First-principles data

Within HSE06 hybrid DFT, F substituting for O (next to 1 Fe) in K2NaFeO3 (Cmme) (1 in 12) is found to have a calculated widest gap near the Fermi level of 2.839 eV, a calculated gap between filled and empty levels of 2.839 eV, a net spin moment of the cell of 1 μB and a largest spin moment on one atom of 3.863 μB.
S substituting for Br in Br1 O4 Y3 (#63) (1 in every 4 substituted) was studied in HSE06 hybrid DFT, where its calculated widest gap near the Fermi level equals 3.630 eV, its calculated gap between filled and empty levels equals 1.858 eV, its net spin moment of the cell equals 1 μB and its largest spin moment on one atom equals 0.810 μB.
Within r2SCAN meta-GGA, In2Ti2O7 (C2/m) is found to have a calculated widest gap near the Fermi level of 3.779 eV and a calculated gap between filled and empty levels of 3.779 eV.
Within HSE06 hybrid DFT, Cu1 Ga3 P2 Se2 (#115) is found to have a calculated widest gap near the Fermi level of 1.661 eV and a calculated gap between filled and empty levels of 1.661 eV.
Te substituting for Hf in tetragonal HfO<sub>2</sub> (1 in every 16 substituted) was studied in vdW-DF3-opt1, where its calculated widest gap near the Fermi level equals 3.556 eV and its calculated gap between filled and empty levels equals 3.556 eV. When undoped HfO2 (phase not stated) is measured, the band gap is 6.0 eV.
Within HSE06 hybrid DFT, Te substituting for As (site 4 of 4) in Al1 As4 B3 (#160) (1 in every 16 substituted) is found to have a calculated widest gap near the Fermi level of 0.618 eV and a calculated gap between filled and empty levels of 0.000 eV.
Within HISS, Se substituting for O (next to 1 Ga and 2 Ta) in wolframite-type GaTaO<sub>4</sub> (1 in every 16 substituted) (remark: doubtful: the cell isn't fully relaxed) is found to have a calculated widest gap near the Fermi level of 3.677 eV and a calculated gap between filled and empty levels of 3.677 eV. Measurements on undoped GaTaO4 (P2/c) find a band gap of 4.61 eV (powder, diffuse reflectance).
Within r2SCAN meta-GGA, S substituting for P (next to 1 B) in B3 Ga2 P5 (#44) (1 in every 15 substituted) is found to have a calculated widest gap near the Fermi level of 0.292 eV and a calculated gap between filled and empty levels of 0.000 eV.
La substituting for Sr in Li1 P1 Sr1 (#187) (1 in every 8 substituted) was studied in GGA-PBEsol, where its calculated widest gap near the Fermi level equals 0.615 eV and its calculated gap between filled and empty levels equals 0.000 eV.
Within SCAN, Ta substituting for Mg in Mg2SiO4 (Fd-3m) (1 in 8) is found to have a calculated widest gap near the Fermi level of 3.783 eV and a calculated gap between filled and empty levels of 0.543 eV. In experiments on undoped Mg2SiO4 (forsterite, Pnma), the optical gap is 7.5 eV (single crystal, onset of absorption, possibly excitonic, band gap may be higher, optical transmission).
Within WC, Mg substituting for Zn (site 1 of 5) in Hg1 S4 Se2 Zn5 (#1) (1 in every 10 substituted) is found to have a calculated widest gap near the Fermi level of 0.893 eV and a calculated gap between filled and empty levels of 0.893 eV.
A neutral Zn vacancy (site 5 of 5) in Cd5Zn5S8Se2 (Cm) (40-atom cell) was studied in HSE06 hybrid DFT (remark: doubtful: the moment doesn't fit the electron count, so bands are partly filled on this k-mesh), where its calculated widest gap near the Fermi level equals 1.840 eV, its calculated gap between filled and empty levels equals 0.000 eV, its net spin moment of the cell equals 1.499 μB and its largest spin moment on one atom equals 0.268 μB.
Within HSE06 hybrid DFT, a neutral Zn vacancy in Zn2Cr3GaSe8 (R-3m) (28-atom cell) (remark: not the ground state; doubtful: the moment doesn't fit the electron count, so bands are partly filled on this k-mesh) is found to have a calculated widest gap near the Fermi level of 0.498 eV, a calculated gap between filled and empty levels of 0.000 eV, a net spin moment of the cell of 16.25 μB and a largest spin moment on one atom of 3.171 μB.
As2 Cs1 Mg4 P1 (#123) was studied in HSE06 hybrid DFT, where its calculated widest gap near the Fermi level equals 1.958 eV and its calculated gap between filled and empty levels equals 1.958 eV.
Within HSE06 hybrid DFT, Ge substituting for Al (next to 2 P and 2 Sb) in Al2 Ga4 P3 Sb3 (#8) (1 in every 6 substituted) is found to have a calculated widest gap near the Fermi level of 0.271 eV and a calculated gap between filled and empty levels of 0.000 eV.
Bi1 Mg2 O6 Y1 (#146) was studied in vdW-DF-C09, where its calculated widest gap near the Fermi level equals 3.394 eV and its calculated gap between filled and empty levels equals 1.785 eV.
ordered Cd<sub>0.5</sub>Hg<sub>0.5</sub>S<sub>0.75</sub>Se<sub>0.25</sub> (#6) was studied in HSE06 hybrid DFT, where its calculated widest gap near the Fermi level equals 0.893 eV and its calculated gap between filled and empty levels equals 0.893 eV.
Ge substituting for Sn (site 2 of 3) in Sn2Si3 (I-4m2) (1 in 12) was studied in PBE0-1/3, where its calculated widest gap near the Fermi level equals 1.622 eV and its calculated gap between filled and empty levels equals 1.622 eV.
Within HSE06 hybrid DFT, ordered Mg<sub>0.5</sub>Cd<sub>0.5</sub>In<sub>2</sub>O<sub>4</sub> (#12) is found to have a calculated widest gap near the Fermi level of 2.002 eV and a calculated gap between filled and empty levels of 2.002 eV.
Within RS-DDH, Al substituting for Ga in Ag1 Cd2 Ga1 Se4 (#121) (1 in every 5 substituted) is found to have a calculated widest gap near the Fermi level of 1.555 eV and a calculated gap between filled and empty levels of 1.555 eV. In experiments on undoped Ag1 Cd2 Ga1 Se4 (phase not stated), the band gap is 1.74 eV (77 K, approximate value).
Bi1 Ca1 Mg2 P1 (#156) was studied in DD-r2SCANH, where its calculated widest gap near the Fermi level equals 1.503 eV and its calculated gap between filled and empty levels equals 1.503 eV.
Cl6 Na1 Tl2 Y1 (#148) was studied in HISS, where its calculated widest gap near the Fermi level equals 5.635 eV and its calculated gap between filled and empty levels equals 5.635 eV.
Within r2SCANh, O substituting for Se in Sb2S2Se (R3m) (1 in 7) is found to have a calculated widest gap near the Fermi level of 1.017 eV and a calculated gap between filled and empty levels of 1.017 eV. Measurements on Sb2S2Se (alloy, Pnma) find a band gap of 1.42 eV (film, optical transmission).
O substituting for N (site 2 of 3) in Al5 Ga1 N5 P1 (#146) (1 in every 10 substituted) was studied in HSE06 hybrid DFT, where its calculated widest gap near the Fermi level equals 1.323 eV, its calculated gap between filled and empty levels equals 1.227 eV, its net spin moment of the cell equals 1 μB and its largest spin moment on one atom equals 0.283 μB.
Ca substituting for Mg in chalcopyrite MgSnSb<sub>2</sub> (1 in every 10 substituted) was studied in HSE06 hybrid DFT, where its calculated widest gap near the Fermi level equals 1.050 eV and its calculated gap between filled and empty levels equals 1.050 eV.
H1 Te2 V1 (#160) was studied in r2SCAN0, where its calculated widest gap near the Fermi level equals 2.433 eV and its calculated gap between filled and empty levels equals 2.433 eV.
Se substituting for S (site 2 of 2) in H1 K1 S1 (#26) (1 in every 8 substituted) was studied in TPSS, where its calculated widest gap near the Fermi level equals 3.450 eV and its calculated gap between filled and empty levels equals 3.450 eV.
Within HSE06 hybrid DFT, Zn substituting for Al (site 1 of 2) in α′-AlH<sub>3</sub> (1 in every 18 substituted) is found to have a calculated widest gap near the Fermi level of 2.911 eV, a calculated gap between filled and empty levels of 0.569 eV, a net spin moment of the cell of 1 μB and a largest spin moment on one atom of 0.126 μB. In experiments on undoped AlH3 (R-3c), the optical gap is 3.72 eV (powder, UV-vis diffuse reflectance absorption edge).
Within GGA-PBEsol, neutral antisite Hf on the Ti sublattice in ordered Hf<sub>0.5</sub>Ti<sub>0.5</sub>O<sub>2</sub> (#4) (cell size N<sub>atoms</sub> = 24) is found to have a calculated widest gap near the Fermi level of 2.844 eV and a calculated gap between filled and empty levels of 2.844 eV. As measured, Hf0.5Ti0.5O2 (orthorhombic, Pbcn) has an optical gap of 3.42 eV (film, annealed, indirect allowed transition, XPS Hf:Ti 0.38:0.62, optical absorption).
Within vdW-DF-cx, Hf substituting for Y in O6 Sb1 Sr2 Y1 (#148) (Hf doping level: 14.3%) is found to have a calculated widest gap near the Fermi level of 3.832 eV and a calculated gap between filled and empty levels of 0.000 eV.
Within CAM-B3LYP, Ag2AuGaF6 (C2/m) is found to have a calculated widest gap near the Fermi level of 5.927 eV and a calculated gap between filled and empty levels of 5.927 eV.
Cd substituting for Hg in Hg1 S3 Zn2 (#25) (Cd doping level: 12.5%) was studied in HSE06 hybrid DFT, where its calculated widest gap near the Fermi level equals 2.000 eV and its calculated gap between filled and empty levels equals 2.000 eV.